According to Boltzmann equation in PET-MAD, on a structure that the potential relaxed and DFT didn't, trigonal ScCuS2 in P3m1, no. 156 (temperature: 300) has a share of the lattice thermal conductivity that is tunnelling between modes at 300 K by the Boltzmann equation in a learned potential of 3.23 %, a share of the heat-carrying phonons' scattering that is by four-phonon collisions at 300 K by the Boltzmann equation in a learned potential of 11.0 %, a free path beyond which half of the heat is carried at 300 K by the Boltzmann equation in a learned potential of 46.7 nm, a lattice thermal conductivity along a at 300 K by the Boltzmann equation in a learned potential of 4.77 W/(m K), a lattice thermal conductivity along b at 300 K by the Boltzmann equation in a learned potential of 4.77 W/(m K) and a lattice thermal conductivity along c at 300 K by the Boltzmann equation in a learned potential of 3.71 W/(m K).

According to HSE06, with a core hole and no reference, Sn3W2O9 in P21/c (element: O) has a mean O 1s binding energy with a core hole in HSE06 of 528.63 eV.

At the HSE06+D3 level, orthorhombic CuBiTe2 in Pnma, no. 62 shows a volume of 28.3 Å³/atom.

According to r2SCAN+U, rhombohedral ScCrB2O6 in R-3, no. 148 has a calculated least direct gap of 3.26 eV.

According to PBEsol, cubic Hg2Sc2O(2 1 1) surface in Fd-3m, no. 227 has a surface energy of 0.98 J/m2.

At the r2SCAN level, orthorhombic Bi4ThAc3 in Cmmm, no. 65 shows a volume of 39.0 Å³/atom.

According to r2SCAN, BaRe2O8 in Fddd has a density of 5.89 g/cm³, an energy above competing phases of -193 meV/atom and a cohesive energy of 5.83 eV/atom. Experiment gives BaRe2O8 (phase not stated) a density of 5.91 g/cm³.

According to derived from HSE06 and from r2SCAN's bands fitted to HSE06's (with spin-orbit coupling), InGa12AlN14 in Pmc21 has a calculated band gap with spin-orbit coupling of 2.96 eV.

At the derived from G0W0@r2SCAN level, orthorhombic Re2PdO8 in C2221, no. 20 shows a calculated least direct gap by G0W0, before the exciton of 3.26 eV.

At the Boltzmann equation in PET-MAD, on a structure that the potential relaxed and DFT didn't, with Ga's mass set to 50.9 level, cubic Al3Ga2Y3O12 in Ia-3d, no. 230 (temperature: 300, mass of: Ga, mass: 50.9) shows a mean lattice thermal conductivity at 300 K by the Boltzmann equation in a learned potential, with one element's mass changed of 8.74 W/(m K), a lattice thermal conductivity in its best direction at 300 K by the Boltzmann equation in a learned potential, with one element's mass changed of 8.74 W/(m K), a lattice thermal conductivity in its worst direction at 300 K by the Boltzmann equation in a learned potential, with one element's mass changed of 8.74 W/(m K), a ratio of the best direction's lattice thermal conductivity to the worst's at 300 K by the Boltzmann equation in a learned potential, with one element's mass changed of 1.00, a mean lattice thermal conductivity with one isotope of each element at 300 K by the Boltzmann equation in a learned potential, with one element's mass changed of 8.75 W/(m K) and a mean width of the phonons, as a share of their frequency, at 300 K by the Boltzmann equation in a learned potential, with one element's mass changed of 1.47 %.

According to r2SCAN, orthorhombic Tb3PS2 in Immm, no. 71 (remark: 4f moments left out) has a net magnetic moment of 0.00 μB/atom.

At the r2SCAN level, rhombohedral IrCo3O6 in R3, no. 146 shows a formation energy of -1.11 eV/atom.

According to PBEsol, orthorhombic TiZr in Pmma, no. 51 has a formation energy of 0.04 eV/atom.

According to r2SCAN, monoclinic SnGeTe2 in P2/m, no. 10 has a shear modulus of 13 GPa and a Young's modulus of 31 GPa.

According to HSE06, trigonal Ti4Li2O9 in P-3c1, no. 165 has a formation energy of -2.94 eV/atom.

According to r2SCAN+U, FeIr3O6 in R3 has a density of 11.16 g/cm³ and an energy above competing phases of 281 meV/atom.

At the HSEsol level, AlSb in F-43m shows a static dielectric constant of 11.3. As measured, AlSb (F-43m) has a static permittivity of 11 (300 K).

At the r2SCAN+U level, Cu3Ga2VO6 in P63/mcm shows a formation energy of -1.67 eV/atom.

At the r2SCAN level, tetragonal WTaN in P4/nmm, no. 129 shows a bulk modulus of 340 GPa.

According to r2SCAN, tetragonal ScNa4As(1 1 1) surface in P4/nmm, no. 129 has a surface energy of 0.34 J/m2.

At the r2SCAN level, rhombohedral strontium hafnium sulfide in R-3, no. 148 shows a formation energy of -2.05 eV/atom.

At the r2SCAN+rVV10 level, orthorhombic Tb2SrS4 in Pnma, no. 62 shows a shear modulus of 34 GPa and a Young's modulus of 85 GPa.

According to phonons alone in r2SCAN, at 300 K, zirconium carbosulfide MAX phase has a mean free path of electrons at 300 K in r2SCAN, with any correction for spin-orbit coupling of 19.7 nm and a phonon-limited resistivity at 300 K of 16.11 μΩ cm. Measurements on Zr2CS (P63/mmc) find a resistivity of 176 μΩ cm (211 MAX phase, hexagonal, ceramic, 99.2% dense, 293.15 K, four-probe).

At the PBEsol level, tetragonal Mo3V2H(2 1 5) surface in I-4m2, no. 119 shows a surface energy of 3.08 J/m2.

At the r2SCAN level, orthorhombic phosphorus oxynitride in I212121, no. 24 (temperature: 300) shows a lattice thermal conductivity along c at 300 K by the Boltzmann equation in r2SCAN of 51.67 W/(m K).

According to r2SCAN, orthorhombic MoNb5B12 in Pmmm, no. 47 has a volume of 9.2 Å³/atom.

According to r2SCAN+rVV10, tetragonal InBiSe2(1 0 2) surface in P4/mmm, no. 123 has a surface energy of 0.24 J/m2.

According to r2SCAN, orthorhombic WCrNi2O8 in Pmmn, no. 59 has a bulk modulus of 82 GPa.

According to r2SCAN with the coupling to phonons, cubic Ti3ON3 in I-43m, no. 217 has a Sommerfeld coefficient γ in r2SCAN, with any correction for spin-orbit coupling of 5.13 mJ/(mol K²).

According to vdW-DF3-opt2, monoclinic Y2LaC4 in C2/m, no. 12 has a formation energy of -0.25 eV/atom.

According to perturbation theory (r2SCAN), Rb2Na2Sn2Sb2BrCl in R3m (temperature: 600, bands: hse06, carriers: electrons, doping: 19) has an electronic permittivity, as AMSET was given it of 7.1.

According to r2SCAN, hexagonal Pd6ZrSc in P63/mmc, no. 194 has a resistivity at 300 K of a square wire 8 nm wide in r2SCAN, with any correction for spin-orbit coupling of 29.8 μΩ cm, a Drude lifetime of the electrons at 300 K of 48.5 fs, a phonon-limited resistivity at 77 K by Ziman's formula in r2SCAN, with any correction for spin-orbit coupling of 1.00 μΩ cm, a plasma energy in r2SCAN of 3.88 eV, a rise of the phonon-limited resistivity with temperature at 300 K in r2SCAN, with any correction for spin-orbit coupling of 0.363 % per K and a ratio of the highest to the lowest resistivity by direction in r2SCAN, with any correction for spin-orbit coupling of 1.35.